Calculated properties

r2SCAN+D3(BJ) predicts that monoclinic Tl<sub>3</sub>Ga<sub>3</sub>Se<sub>4</sub>Te<sub>2</sub> in Cm (remark: doubtful: the gap is so narrow that the bands may be crossed or inverted) has a theoretical band gap of 0.03 eV.

DFT-HSE06 gives orthorhombic SrCo<sub>2</sub>O<sub>3</sub> in Cmmm (+2.25% shear, axes [001] and [010]) (remark: doubtful) a theoretical band gap of 1.93 eV.

rev-vdW-DF2 predicts that 1T-Nb<sub>2</sub>CS<sub>2</sub> (+0.75% shear, axes [1-100] and [0001]) has a theoretical band gap of 0.00 eV. Experiment gives unstrained Nb2CS2 (MXene) a band gap of 0 eV (a metal, no gap).

HSE12s gives La4Te3 in R-3m a theoretical band gap of 0.00 eV.

TPSS gives PtSi2 in Pnnm (on the lattice of PtGe2) a theoretical band gap of 0.00 eV.

r2SCAN0 gives trigonal Na<sub>2</sub>SrSe<sub>2</sub> in P-3m1 (+2% biaxial strain parallel to (11-20)) a theoretical band gap of 4.20 eV.

rev-vdW-DF2 predicts that α-As2Te3 in C2/m (+1.5% shear strain between [001] and [010]) has a theoretical band gap of 0.30 eV. Experiment gives unstrained As2Te3 (C2/m) a band gap of 0.43 eV.

DFT-PBEsol gives HfZrVS6 in P3m1 a theoretical band gap of 0.00 eV.

DFT-HSE06 predicts that hexagonal MgZrS<sub>2</sub> in P6<sub>3</sub>/mmc (using the MgZrSe<sub>2</sub> cell parameters) has a theoretical band gap of 0.71 eV.

DFT-r2SCAN gives Zn2VSe4 in I-4 (+2.4% biaxial strain in the (001) plane, other dimensions held) a theoretical band gap of 0.00 eV.

DFT-r2SCAN predicts that rhombohedral PbCdSTe in R3m (under 1.5 GPa pressure) has a theoretical band gap of 0.38 eV.

DFT-HSE06 gives monoclinic SnGa<sub>4</sub>S<sub>7</sub> in Pc (+2% biaxial strain parallel to (001), zero out-of-plane strain) a theoretical band gap of 3.05 eV. In the lab, unstrained SnGa4S7 (monoclinic, Pc) shows a band gap of 3.1 eV.